formula, space group, method, remark, E_f [eV per atom], observed
GaInAg2Te4, #82, PBEsol, -, -0.22, -
TaAlN2, P3m1, LDA, doubtful: it includes the strain energy of another functional's geometry, -1.19, -
Cr3Si-type trimolybdenum silicide, -, LDA, doubtful: it includes the strain energy of another functional's geometry, -0.36, "formation enthalpy -125 kJ/mol, or -0.324 eV per atom (give or take 0.016, at 298 K, by combustion calorimetry)"
rutile ruthenium dioxide, -, PBE, -, -1.05, "formation enthalpy -305 kJ/mol (tetragonal, 298 K)"
AlRu3, #225, MACE-MPA-0 (machine-learned potential), -, -0.04, -
HgZn2SSe2, #119, PBEsol+D3, -, -0.51, -
TaTiCN, #123, PBEsol, -, -1.26, -
TiMo5Pt2, P-4m2, r2SCAN, -, -0.24, -
Sc4S3N, #221, PBEsol, -, -1.82, -
AlCu, #123, MACE-MPA-0 (machine-learned potential), doubtful: it relaxed to a cell whose proportions differ from the given one's by over 8%, -0.16, AlCu (C2/m): formation enthalpy -9.8 kcal/mol (298 K)
TiHfGe2Si2, #22, PBE, -, -0.44, -
PtRuW2, #25, r2SCAN, -, -0.09, -
Ag2CuRh, #123, PET-OMat-S (machine-learned potential), -, 0.20, -
Cu3Au-type Ir3Nb, -, PET-OMAD-S (machine-learned potential), -, -0.60, -
double perovskite barium indium niobate, -, PBEsol, -, -2.75, -
AgI, Fm-3m, r2SCAN, -, -0.38, "AgI (phase not stated): formation enthalpy -62.3 kJ/mol, or -0.323 eV/atom (298 K)"
VTaN, #156, LDA, -, -1.11, -
AlCaSiH, #156, PBE, -, -0.40, -
SnAgAuPd2, #156, r2SCAN, -, -0.20, -
chalcopyrite copper aluminum disulfide, -, r2SCAN+D3(BJ), doubtful: it includes the strain energy of another functional's geometry, -1.02, -
SbCuS2, #156, r2SCAN, -, -0.25, "SbCuS2 (Pnma): formation enthalpy -127 kJ/mol (at 298 K, by electromotive force measurements)"
InMgBi, P4/nmm, SevenNet-0 (machine-learned potential), -, -0.10, -
AgCa3, #221, PBEsol, -, -0.02, -
pyrite-type rhodium diselenide, -, PBEsol, -, -0.46, -
AgLi2Ge, #216, PET-OMAD-S (machine-learned potential), -, -0.34, -
PbZnSe2, P-4m2, LDA, -, -0.36, -
potassium tetrachloropalladate(II), #123, PET-MAD-S 1.6 (machine-learned potential), -, -1.64, "formation enthalpy -1110 kJ/mol (298.15 K, National Bureau of Standards selected thermochemical value)"
B3N2As, #119, PBEsol, -, -0.31, -
W2Nb2CN, #99, RPBE, -, -0.49, -
calcium tungstate, #88, RPBE, doubtful: it includes the strain energy of another functional's geometry, -2.58, "formation enthalpy -1645 kJ/mol (298 K, Barin's thermochemical tables)"
Hf4SiGe3S4, I-42m, PBEsol, -, -1.20, -
CuLuS2, #156, PBEsol, -, -1.39, -